First-principles data

At the GGA-PBE level, CuZr (Cm) shows a DOS within ~0.2 eV of E_F of 1.001 states/eV per atom.
According to SevenNet-0 (machine-learned potential), La2ScAlO6 (C2/m) has a B_0 of 158 GPa.
According to GGA-PBE, ordered Hf0.5Zr0.5C (Imma) has a DOS within ~0.4 eV of E_F of 0.152 states/eV per atom.
According to GW (G0W0@PBE), AgHF2 (R-3m) (on the lattice of NaHF2) has a computed direct gap E_g,dir of 4.096 eV.
According to r²SCAN, SbF5 (antimony(V) fluoride) (P63/mmc) has a m_e* of 0.76 m_0.
At the GGA-PBEsol level, V3PtSi4 (Pm) shows a volume per atom of 13.2 A^3/atom.
According to GGA-PBE, Sr2TiPbO6 (I4/m) (remark: doubtful: it includes the strain energy of another functional's geometry) has an E_f of -2.37 eV atom⁻¹.
At the GGA-PBE level, InAl5N3As3 (P3m1) shows a DOS within ~0.4 eV of E_F of 0.188 states/eV per atom.
At the GFN1-xTB (tight binding) level, ordered GaAs0.75P0.25 (Cm) shows a volume per atom of 23.6 A^3/atom.
When InS (Pnnm) is measured, the volume is 23.29 Å³/atom (diffraction). At the WC level, orthorhombic indium(II) sulfide (Pnnm) shows a volume per atom of 23.0 A^3/atom.
At the r²SCAN level, Mn3NiSiO7 (P63) shows a largest local magnetic moment (spin contribution) of 4.170 μB.
As measured, CrN (phase not stated) has an ordered moment of 2.36 μB (for Cr, 4.2 K, low-temperature distorted phase, neutron diffraction). At the GGA-PBEsol level, CrN (chromium(III) nitride) (I4/mmm) shows a largest local magnetic moment (spin contribution) of 2.069 μB.